Formula & Symmetry & Case & Functional & Remark & Result & measured \\
\hline
Ni6Y2B & Fm-3m & (111) facet, 8.9 Å thin film & MACE-MPA-0 (machine-learned potential) & - & surface energy γ 1.34 J/m^2 & - \\
Cd2Cu4SiGeSe4Te4 & P1 & - & PET-MAD-S 1.6 (machine-learned potential) & - & mean atomic volume 25.4 Å³/atom & - \\
AlGaNP & Cm & S_P defect (site 2 of 3), 1 of 9 replaced & r2SCAN & - & unit-cell parameter a 13.13 angstrom; cell parameter along the b axis 3.503 angstrom; lattice parameter c 8.225 angstrom; average distance from the dopant site to its 4 nearest neighbors 2.341 angstrom; change in cell volume per atom 0.326 % & - \\
ZnSn3Cd2O6 & Cm & neutral Va_O defect (next to 1 Cd, 2 Sn and 1 Zn), 24-atom simulation cell & rVV10 & doubtful: it relaxed to a cell whose proportions differ from the given one's by over 8% & theoretical largest spacing between adjacent energy levels near the Fermi level 0.834 eV; theoretical electronic gap between occupied and empty levels 0.834 eV & - \\
Sn2NbTaS4Se4 & P-1 & - & HSE12s & - & theoretical Eg 0.00 eV & - \\
InI2 & Pnna & (001) facet, 16.6 Å thin film & HSE06 & - & ionization energy 6.70 eV & - \\
CdAuKS2 & P2/c & (010) facet, 5.3 Å thin film & PET-OMat-S (machine-learned potential) & - & surface energy γ 0.40 J/m^2 & - \\
Ba4PdP2 & I-42d & Cu substituting for Pd, 1 in 4 & OFR2 & doubtful: it includes the strain energy of another functional's geometry & substitutional energy 1.27 eV & - \\
CoSI & C2/m & ultrathin sheet, 2-layer stack & GLLB-SC & - & theoretical minimum direct band gap 0.921 eV & - \\
vacancy-ordered double perovskite Cs2TeBr6 & - & O_Br defect, 1 of 24 replaced & HSE06 & doubtful: it includes the strain energy of another functional's geometry & substitutional energy 1.12 eV & - \\
In2Ga5AlP8 & P3m1 & neutral In vacancy (site 1 of 2), 48-atom cell & r2SCAN & - & average nearest-neighbor outward relaxation at the defect site -0.370 angstrom; maximum host-atom displacement 0.389 angstrom & - \\
AlGaO3 & Cm & Pb_Ga defect (site 2 of 3), 1 of 9 replaced & LDA & - & theoretical largest spacing between adjacent energy levels near the Fermi level 1.479 eV; theoretical electronic gap between occupied and empty levels 0.000 eV & AlGaO3 (alloy, R-3c): band gap = 6.45 eV (film, XPS energy-loss onset) \\
GaY4TeSe2 & P2/m & neutral Va_Y defect (next to 1 Ga, 3 Se and 2 Te), 32-atom simulation cell, with respect to the elemental phases & LDA & doubtful: it includes the strain energy of another functional's geometry & defect formation energy 2.32 eV & - \\
AlGeP & P3m1 & (11-20) surface, 9.8 Å film & r2SCAN & - & surface energy γ 1.08 J/m^2 & - \\
Y2NO & R-3m & - & HISS & - & average DOS within approximately ±0.2 eV of the Fermi level 0.214 states/eV per atom; average electron speed at the Fermi level 8.942 10⁵ m/s & - \\
CdMgSSe & Pm & - & r2SCAN & - & effective mass of electrons 0.20 m0 & - \\
In4Ga3Te6Se & P-1 & neutral Te-on-Ga antisite (site 1 of 2), 28-atom cell, from the pure elements & PET-OMAD-S (machine-learned potential) & - & defect formation energy 0.66 eV & - \\
Rh & - & Zn_Rh defect, 1 of 27 replaced & PET-MAD-S 1.6 (machine-learned potential) & - & substitutional energy -0.59 eV & - \\
AgF & P63/mmc & (10-10) facet, 7.9 Å thin film & HSE12 & - & ionization energy 6.52 eV & - \\
Pd2BaP4 & I4/mmm & O_P defect, 1 of 16 replaced & PBEsol+DMFT & - & maximum dynamically screened moment of a d shell in the paramagnetic state 0.017 μB; highest instantaneous on-site magnetic moment of the d electrons 0.720 μB & - \\
Sb2Se2Te & R3m & Fe_Sb defect (next to 3 Se and 3 Te), 1 of 14 replaced & r2SCAN+rVV10 & - & substitutional energy 0.41 eV & - \\
Zn3Cd2STe4 & R3m & - & Stillinger-Weber (force field) & - & mean atomic volume 28.4 Å³/atom & - \\
Al4GaPSb4 & Cm & neutral Va_Al defect (next to 4 Sb), 30-atom simulation cell, with respect to the elemental phases & SevenNet-l3i5 (machine-learned potential) & - & defect formation energy 1.43 eV & - \\
Cd6S5Te & C2 & - & WC & - & theoretical minimum direct band gap 0.845 eV & - \\